DFT results

1. Tm2S3 (P-62m, No. 189): r²SCAN ΔH_f -2.24 eV per atom
2. CaCdVO3Te (P21): r2SCAN+rVV10 ΔH_f -2.27 eV per atom
3. Fe5Co4Ge (R-3m, No. 166): r²SCAN ΔH_f -0.18 eV per atom
4. Mo2SiO6 (C2/m, No. 12): r²SCAN ΔH_f -2.25 eV per atom
5. Mg4Si2O7F2 (Imm2): r2SCAN+rVV10 ΔH_f -3.17 eV per atom
6. Hf2GeO6 (P-1, No. 2): r²SCAN ΔH_f -3.12 eV per atom
7. La6VN (P4/nmm): r²SCAN ΔH_f -0.26 eV per atom
8. Tl2TiO5 (Pnma, No. 62): r2SCANh ΔH_f -1.74 eV per atom
9. Ba3BiSnO4 (P-1, No. 2): r²SCAN ΔH_f -2.18 eV per atom
10. MnCo2As2 (R3m): r2SCAN+rVV10 ΔH_f -0.15 eV per atom
11. LiCaP (P4/nmm, No. 129): r²SCAN ΔH_f -1.18 eV per atom
12. Ti3Pt5 (Ibam, No. 72): r²SCAN ΔH_f -1.02 eV per atom
13. Fe2Ga3Al5 (R-3m): r²SCAN ΔH_f -0.05 eV per atom
14. FeOsO4 (P2/c, No. 13): r²SCAN ΔH_f -1.27 eV per atom
15. RbNa3TiS4 (P-43m, No. 215): HSEsol ΔH_f -1.37 eV per atom
16. LiMnFeO3 (Cm, No. 8): r2SCAN+U ΔH_f -1.92 eV per atom
17. GaTiSbO6 (Imm2): r2SCAN+rVV10 ΔH_f -2.38 eV per atom
18. TlGaSe2 (I4/mcm, No. 140): r2SCAN+rVV10 ΔH_f -0.67 eV per atom
19. Sr2FeAuS4 (Pccm, No. 49): r²SCAN ΔH_f -1.31 eV per atom
20. MgCoSb6 (Pmmm, No. 47): r2SCAN+rVV10 ΔH_f -0.05 eV per atom
21. MgMoCo (Ama2, No. 40): r²SCAN ΔH_f 0.08 eV per atom
22. Co2In2Si3 (R-3m): r²SCAN ΔH_f -0.14 eV per atom
23. MgSc2O4 (Pnma): r²SCAN ΔH_f -3.44 eV per atom
24. CoAl2Se4 (P-42_1m, No. 113): r2SCAN+rVV10 ΔH_f -0.77 eV per atom
25. SiO (Pmna, No. 53): r2SCAN+rVV10 ΔH_f -1.86 eV per atom; vs lab value: SiO (amorphous): formation enthalpy = -445.6 kJ/mol, or -2.3091 eV/atom (298 K)
26. NiAs-type AlAs (P63/mmc), no spin: r2SCAN+rVV10 ΔH_f -0.32 eV per atom; vs lab value: AlAs (F-43m): formation enthalpy = -27.8 kcal/mol (298 K)
27. Li3MnAl2NbO7 (R3m): r2SCAN+U ΔH_f -2.74 eV per atom
28. FeO (P4_2/mmc, No. 131): r2SCAN+U ΔH_f -1.38 eV per atom; vs lab value: FeO (Fm-3m): formation enthalpy = -272 kJ/mol, or -1.41 eV/atom
29. c-BN: HSEsol ΔH_f -1.42 eV per atom; vs lab value: formation enthalpy = -266.9 kJ/mol (powder, 298.15 K, fluorine bomb calorimetry)
30. Mo2Re2H3 (P-3m1, No. 164): r²SCAN ΔH_f 0.01 eV per atom
31. Bi2S5 (P-1, No. 2): r2SCAN+rVV10 ΔH_f -0.28 eV per atom
32. GaSiO2(BO3) (P1, No. 1): r²SCAN ΔH_f -2.52 eV per atom